r²SCAN predicts that HfNi2P2 (P-3m1, trigonal) (remark: doubtful: the average over energy may be far from the value at the Fermi level itself, and can even change the other way) has a density of states within about 0.2 eV of the Fermi energy of 0.725 states/eV per atom.
r²SCAN predicts that Hf2MnRh (P4/mmm, tetragonal) (uniaxial strain ∥ [110]: +0.8%) has a lowest optical phonon frequency at Γ (imaginary shown as negative) of 83.05 cm⁻¹.
PBE0 gives LiAgSr2As2 (P-4m2, tetragonal) (remark: doubtful: it includes the strain energy of another functional's geometry) a ΔE_mix vs. P4/nmm LiSrAs and P4/nmm AgSrAs of -13.92 meV per atom.
r²SCAN predicts that Pt7Ni2 (P-31m, trigonal) (+1.6% biaxial strain parallel to (11-20)) has a magnetic moment of 0.45 μ_B/atom.
bond-order (force field) predicts that ZnTe (F-43m) has a cell volume per atom of 27.4 Å^3/atom. Measurements on it find a volume of 28.08 Å³/atom (diffraction).
rMS-RPBEl gives MoNi2 (P6/mmm, hexagonal) an enthalpy of formation of -0.05 eV/atom.
PET-OMAD-S (machine-learned potential) gives Al5As2Sb3 (R-3m) (-3% biaxial strain in the (11-20) plane, other dimensions held) a total energy per atom referenced to zero strain of 20.03 meV per atom and a mean in-plane stress σ∥ (positive = tensile) of -5.740 GPa.
r²SCAN gives zinc metatitanate (P-1, triclinic) (-1% biaxial strain parallel to (001)) a total energy per atom referenced to zero strain of 1.113 meV per atom and a mean in-plane stress σ∥ (positive = tensile) of -1.266 GPa.
r²SCAN predicts that CaYB2O6 (R-3, rhombohedral) (at the lattice parameters of BaYB2O6) (remark: without LO-TO splitting) has a highest Γ-point phonon frequency of 1160 cm⁻¹.
r²SCAN gives CSiGe2 (Pmm2, orthorhombic) a cell volume per atom of 15.9 Å^3/atom.
evGW@r2SCAN predicts that lithium niobite (R3m, rhombohedral) has a calculated energy gap of 2.66 eV.
r2SCAN+SOC gives Cd2Sn2As2BiSb (C2) (+2.4% uniaxial strain along [100]) a total energy per atom referenced to zero strain of 2.528 meV per atom and a longitudinal stress in uniaxial tension (+) or compression (−) of 1.057 GPa.
SG4 predicts that MgSc2Sn (P4/mmm, tetragonal) has a ρ0λ averaged over transport directions of 15.10 10⁻¹⁶ Ω m², a resistivity–mean free path product in the basal plane of 13.79 10⁻¹⁶ Ω m², a c-axis resistivity scaling figure of merit (ρ0λ) of 18.63 10⁻¹⁶ Ω m², a Poisson's ratio (Voigt–Reuss–Hill average) of 0.247, a vL (polycrystal) of 5.243 km s⁻¹ and a polycrystalline shear wave velocity of 3.041 km s⁻¹.
MS0 predicts that strontium carbonate (R3m, rhombohedral) has a cell volume per atom of 13.1 Å^3/atom. Measurements on SrCO3 (Pnma) find a volume of 12.84 Å³/atom (diffraction).
PET-OMAD-S (machine-learned potential) predicts that Rb2Sb2STe2Se (P1, triclinic) has a cell volume per atom of 37.2 Å^3/atom.
rSCAN gives LaLuS2 (R3m, rhombohedral) an enthalpy of formation of -2.24 eV/atom.